DFT results

Compound; Symmetry; Case; Theory; Remark; Theoretical electronic band gap [eV]; expt.
WNb3S7Te; Pm; -; HSE06; -; 0.00; -
InAl4AsSb4; Imm2, no. 44; -; evGW0@PBEsol; -; 1.57; -
ScCuOS; R-3m; -; HSE06; -; 2.34; -
Cr2Pd3Pt5; Pm; spins alternating (001) planes; HSE12s; -; 0.00; -
Sn2H7N3O2; P-1, no. 2; -; HSE06+D3(BJ); -; 4.04; -
CaPdSi2Ge; I4mm, no. 107; -; HISS; -; 0.00; -
Y2AgZn4Ga3; P-4m2; -; HISS; -; 0.00; -
cubic barium calcium tungsten oxide; -; -; HSE06; -; 3.87; Ba2CaWO6 (I4/m): band gap = 3.6 eV (powder, diffuse reflectance)
Ba3MoN3; Cmcm, no. 63; -; MS-B86bl; -; 0.00; -
AuGa; Pnma; -; HSE06; doubtful: it relaxed to a cell whose proportions differ from the given one's by over 8%; 0.00; band gap = 0 eV (a metal, no gap)
Ni2Al3; I4/mmm, no. 139; ε_[100] = -1.2%, uniaxial; PBEsol; -; 0.00; -
Ca3HfTiO7; I4mm; at 8 GPa; TASK; -; 2.75; -